First-principles data

## TiTaC2 [R-3m], (11-20) surface, 9.3 Å film
DFT-PBE results
vacuum work function: 4.0 eV

## FeNiAs4 [R-3m], (11-20) surface, 6.1 Å film
rSCAN results
remark: doubtful
vacuum work function: 5.0 eV

## BiSb [P21/m], (010) surface, 13.4 Å film
DFT-PBE results
vacuum work function: 4.1 eV

## NiIn4(110) surface [Ccce], 8.3 Å film
DFT-PBE results
vacuum work function: 3.9 eV

## Nb2AsP [Imm2], (100) surface, 6.8 Å film
revPBE results
vacuum work function: 4.5 eV

## Mo3Sn(0001) surface [P63/mmc], 9.3 Å film
DFT-PBE results
vacuum work function: 4.5 eV

## Ag(111) surface, 9.6 Å film
DFT-PBE results
vacuum work function: 4.5 eV
measured: work function 4.56 eV ((111) face)

## NbO, (110) film, about 8 Å thick, with Ru for the outermost Nb
DFT-PBE results
vacuum work function: 4.9 eV

## LaMn2Ge2 [I4/mmm], (101) surface, 7.6 Å film
DFT-PBEsol results
vacuum work function: 4.3 eV

## BaZrPI [R3m], (11-20) surface, 6.1 Å film
DFT-PBEsol results
vacuum work function: 2.5 eV

## Ti2CN(11-20) surface [R-3m], 7.6 Å film
DFT-PBE results
vacuum work function: 3.6 eV

## TaW, (100)-cut slab, about 11 Å thick, with Ti for the outermost Ta
DFT (r2SCAN) results
vacuum work function: 3.8 eV

## Co2Ni(0001) surface [P-3m1], 18.0 Å film
DFT-PBEsol results
vacuum work function: 5.3 eV

## 2H-Au(0001) surface, 12.0 Å film
DFT-PBEsol results
vacuum work function: 5.4 eV
measured: Au (fcc, Fm-3m): work function 5.33 eV

## Sr2VO4, (001)-cut slab, about 13 Å thick, with Pb for the outermost Sr
DFT-PBEsol results
vacuum work function: 2.8 eV

## Nb2Mo3(100) surface [C2/m], 19.6 Å film
DFT-PBE results
vacuum work function: 4.0 eV

## Co2NiSi6(100) surface [I4/mmm], 3.8 Å film
DFT-PBE results
vacuum work function: 4.7 eV

## HfTiC(010) surface [Cmmm], 15.3 Å film
DFT (r2SCAN) results
vacuum work function: 3.6 eV

## Nb2RhGa(110) surface [Pmmm], 9.3 Å film
PW91 results
vacuum work function: 4.7 eV

## RuPt(100) surface [Pmn21], 4.1 Å film
DFT-PBEsol results
vacuum work function: 5.1 eV

## RhCo2(11-20) surface [P-3m1], 3.9 Å film
DFT-PBE results
vacuum work function: 4.4 eV

## Ta, (001) film, about 10 Å thick, with Ti for the outermost Ta
DFT-PBE results
vacuum work function: 3.3 eV

## Hf(110) surface [Fm-3m], 14.0 Å film
DFT-PBEsol results
vacuum work function: 3.4 eV
measured: Hf (hcp, P63/mmc): work function 3.6 eV (polycrystal)

## Rh(111) surface, 8.7 Å film
DFT-PBEsol results
vacuum work function: 5.3 eV
measured: work function 5.46 eV (single crystal, (111) face, recommended value from a review of measurements)